Compound  Space group  System  Method  Volume [Å³ per atom]  expt.
trigonal Al2NP  #156  at 5 GPa  r2SCAN  14.4  -
rhombohedral AuCNS  #160  -  rev-vdW-DF2  21.1  -
tetragonal ZrWCoSi2  #119  +1.5% biaxial strain in the (110) plane  SevenNet-l3i5 (machine-learned potential)  15.7  -
hexagonal Pd3Zn  #187  -  r2SCAN  14.6  -
ScTaB2  Amm2  -  LDA  11.6  -
tetragonal ZrTiAgCu  #99  -  r2SCAN  17.1  -
monoclinic Sn2PbGeSe2Te2  #6  -  r2SCAN+rVV10  29.3  -
NiAs-type NbS  -  +3% biaxial strain in the (10-10) plane  vdW-DF3-opt1  15.8  unstrained NbS (P63/mmc): volume = 15.42 Å³/atom (diffraction)
cubic Ca3InO  #221  -  PBEsol  22.5  -
rhombohedral CuTlO2  #166  -  r2SCAN  15.3  -
HfTa4  C2/m  -  HSE06  18.9  -
orthorhombic HfZr2VN2  #38  -  r2SCAN  14.5  -
tetragonal MnCuZn6  #123  -  HSE06  14.4  -
tetragonal MgZn4Se2Te3  #119  -2.4% uniaxial strain along [001]  HSE06  27.1  -
hexagonal CdS  -  +1% uniaxial strain along [0001]  PBEsol  24.8  unstrained CdS (P63mc): volume = 25.12 Å³/atom (diffraction)
chalcopyrite CuBSe2  I-42d  -4.5% uniaxial strain along [001]  PET-OMAD-S+D3(BJ) (machine-learned potential)  15.8  -
orthorhombic BaInAl2Ge  #44  -  r2SCAN  25.0  -
SrO4Cl2  Ccce  -  HSE06+D3  16.5  volume = 16.28 Å³/atom (293 K, diffraction)
cubic PdRhIn2  #225  -  OFR2  16.7  -
orthorhombic SnPb4S2Se3  #44  -  HSE06  27.9  -
monoclinic GaAl3N3As  #8  at 8 GPa  LDA  12.3  -
triclinic TaMo4  #2  -  PET-MAD-S 1.6 (machine-learned potential)  16.2  -
Mg5S3SeTe  Imm2  at 2 GPa  LDA  24.0  -
monoclinic ScNi2B2  #15  -  r2SCAN  11.0  -
monoclinic CsNaPdO2  #12  -  r2SCAN  19.4  -
hexagonal TiRhGa  #194  -  r2SCAN+D3(BJ)  14.3  -
Na2Mg2SbAs  P4/nmm  2 + 2 superlattice  BEEF-vdW  25.7  -
HfTaAl2  Cmmm  -  PET-OMAD-S (machine-learned potential)  17.2  -
monoclinic VMoNbS6  #8  +2% biaxial strain in the (001) plane  HSE06+D3(BJ)  17.3  -
tetragonal PbO  #136  -  WC  17.9  PbO (P4/nmm): volume = 19.84 Å³/atom (diffraction)
Ag2Ni3In  R-3m  -  LDA  13.8  -
orthorhombic SnSiO4  #65  at 5 GPa  HSE06  9.6  -